ordered Hf0.8Zr0.2 (I4/m, No. 87) | HISS (remark: without LO-TO splitting) | top zone-centre optical mode: 160 cm-1
Ni2IrGe4 (R-3m, No. 166) | MACE-MPA-0 (machine-learned potential) (remark: without LO-TO splitting) | top zone-centre optical mode: 232 cm-1
IrRuSrAs2 (I-4m2, No. 119) | HISS | calculated band gap E_g: 0.00 eV
WNbS4 (P2/m, No. 10) | rVV10 | minimum optical phonon frequency ω_min at the Γ point (imaginary modes negative): 55.76 cm-1
ordered AgGaTe0.5Se1.5 (C2, No. 5) | WC | calculated E_g^dir: 0.224 eV
CsPbO6I (P312) | HSE06 | calculated E_g^dir: 3.167 eV
Cu3Au-type LiAu3, cell parameters taken from Au3Cu | HSE06 | minimum optical phonon frequency ω_min at the Γ point (imaginary modes negative): 89.23 cm-1
ordered Zn0.5Cd0.5Cl2 (P2221, No. 17) | OFR2 (remark: doubtful: it includes the strain energy of another functional's geometry) | formation energy from the elements: -1.20 eV per atom
PtZrSe2Te2 (P3m1, No. 156), under uniaxial strain of +1.5% in the [11-20] direction, other dimensions fixed | optB88-vdW | near-Fermi-level density of states (DOS, window half-width ≈ 0.2 eV): 0.226 states/eV per atom
aluminum vanadate (P2/c, No. 13) | PBEsol | D_calc: 4.316 g/cc | mean nearest-neighbour distance: 1.805 angstrom | a-axis length: 4.349 angstrom | unit cell dimension b: 5.349 angstrom | c: 4.695 angstrom | conventional-cell β: 90.09 degrees
rhombohedral bismuth selenide, under uniaxial strain of -4.5% in the [0001] direction, other dimensions fixed | LDA | calculated band gap E_g: 0.00 eV [expt.: unstrained Bi2Se3 (tetradymite, R-3m): band gap = 0.27 eV (298 K)]
TlAgSe (P4/nmm) | HSE06 | V/N: 26.8 Å³/atom [expt.: TlAgSe (Pnma): volume = 25.11 Å³/atom (diffraction)]
SnMgLi2Te4 (P2/m, No. 10) | PET-OMat-S (machine-learned potential) | bulk modulus B: 30 GPa
ordered Pb2CdS1.5Se1.5 (C2/m, No. 12), under uniaxial strain of +2.25% in the [010] direction, other dimensions fixed | PBEsol | calculated band gap E_g: 0.27 eV
MgAl2GeN4 (I-42m) | PET-MAD-S 1.6 (machine-learned potential) | C44: 174.6 GPa | Hill-averaged Poisson ratio: 0.241 | aggregate compressional wave velocity V_P: 9.312 km s⁻¹ | v_t (polycrystal): 5.442 km s⁻¹ | Debye temperature from elastic constants: 806.4 K
SnSi3Ge3C (Cm, No. 8) | r²SCAN | largest normal-mode wavenumber at the simulation cell's Brillouin-zone center: 625.5 cm-1 | E_mix (ref. SnSi6C and SnGe6C, both Cm): 27.46 meV per atom
Cu2CsF3 (Immm, No. 71) | r²SCAN | reciprocal of the direction-averaged inverse hole effective mass: 3.123 m₀
GeSbS3 (R-3, No. 148) | LDA | G_Hill: 19.11 GPa | polycrystalline Young's modulus (Hill): 48.90 GPa | C11: 95.00 GPa | C12: 37.44 GPa | C13: 18.10 GPa
CdAlAsSe (R3m) | evGW@r2SCAN | calculated E_g^dir: 2.363 eV
SnHfZr (P4/nmm, No. 129) | PBEsol | near-Fermi-level density of states (DOS, window half-width ≈ 0.2 eV): 0.705 states/eV per atom | isotropically averaged Drude plasma energy: 3.693 eV | intraband plasma energy for polarisation parallel to the basal plane: 4.259 eV | free-carrier plasma energy in the c direction: 2.153 eV | bulk resistivity × MFP, directional mean: 15.84 10⁻¹⁶ Ω m² | product of resistivity and electron mean free path in the ab plane: 12.23 10⁻¹⁶ Ω m²
AlAgAu2 (P4/mmm, No. 123), cell parameters taken from Au2AgZn | PBEsol | product of resistivity and electron mean free path in the ab plane: 9.766 10⁻¹⁶ Ω m² | product of resistivity and electron mean free path along the c direction: 10.63 10⁻¹⁶ Ω m²
KCuF2 (I-42d) | r²SCAN | V/N: 15.3 Å³/atom
RuAu (Fddd) | r²SCAN | V/N: 15.3 Å³/atom
NiAs-type scandium monotelluride, biaxially strained by +2% in the (11-20) plane, cell otherwise fixed | HSE06 | minimum optical phonon frequency ω_min at the Γ point (imaginary modes negative): 113.2 cm-1
ordered MgMnSi0.75Ge0.25 (I4mm, No. 107), +1.5% [110] uniaxial strain | HISS (remark: not the ground state) | near-Fermi-level density of states (DOS, window half-width ≈ 0.4 eV): 0.236 states/eV per atom | degree of spin polarisation around E_F: -16.45 % | largest local spin magnetic moment μ_spin: 4.355 Bohr magnetons
CaSc2Au3 (P4/mmm) | PBEsol | ρ(300 K): 24.6 μΩ cm
CdHg2In3Sb3O3 (Cm) | r2SCAN+rVV10 | V/N: 29.3 Å³/atom
MnTi7Ge4 (C2/m, No. 12), biaxially strained by +1.6% in the (001) plane | PBEsol | a-axis length: 5.160 angstrom | unit cell dimension b: 14.31 angstrom | c: 5.056 angstrom | D_calc: 6.080 g/cc | mean nearest-neighbour distance: 2.557 angstrom | smallest first-neighbour distance of manganese: 2.528 angstrom
Zn2FeMnY4C2 (I4/mmm, No. 139) | PBEsol (remark: doubtful: the cell and its end members may not have kept one structure) | E_mix (ref. Y2FeZnC and Y2MnZnC, both P4/mmm): -3.699 meV per atom
NbMoS2Se2 (Amm2, No. 38) | rVV10 | near-Fermi-level density of states (DOS, window half-width ≈ 0.4 eV): 0.527 states/eV per atom
ordered WS1.2Se0.8 (Cm, No. 8) | rev-vdW-DF2 (remark: doubtful: it includes the strain energy of another functional's geometry) | formation energy from the elements: -0.81 eV per atom
Cu2GeTe3 (Imm2), +2% biaxial strain in the (010) plane | PBEsol | V/N: 26.8 Å³/atom